First-principles data

## orthorhombic Fe₄InAlB₄ [Cmmm, orthorhombic]
PET-OMat-S (machine-learned potential) results
remark: not the ground state
volume: 9.8 Å³/atom

## rhombohedral BiAl₃O₆ [R3, rhombohedral]
BLYP results
volume: 10.8 Å³/atom

## cubic KNaZn₂F₆ [Fm3̄m, cubic]
GGA-PBE results
volume: 13.7 Å³/atom

## trigonal Ti₈Mo₄CN₃ [P3̄m1, trigonal]
PET-OMAD-S (machine-learned potential) results
volume: 12.9 Å³/atom

## cubic BaSrHf₂O₆ [Fm3̄m, cubic], -2.4% biaxial strain in the (001) plane
r²SCAN results
volume: 13.6 Å³/atom

## rhombohedral Mg₃ScGaO₆ [R3m, rhombohedral]
PET-OMat-S (machine-learned potential) results
volume: 11.9 Å³/atom

## BN [P-6m2]
AM05 results
volume: 5.8 Å³/atom
measured: BN (F-43m): volume 5.91 Å³/atom (diffraction)

## monoclinic Mg₂ScGa₃O₈ [Cm, monoclinic]
MACE-MPA-0+D3(BJ) (machine-learned potential) results
volume: 11.1 Å³/atom

## orthorhombic FeSbI [Pmn2₁, orthorhombic]
r²SCAN results
volume: 22.3 Å³/atom

## orthorhombic SrPbZr₂O₆ [Pmm2, orthorhombic]
GGA-PBE results
volume: 14.8 Å³/atom

## tetragonal TaVRu₂ [P4/mmm, tetragonal]
GGA-PBEsol results
volume: 14.3 Å³/atom

## W2Ti2S3Se5 [P3m1]
PBE+D3(BJ) results
volume: 19.4 Å³/atom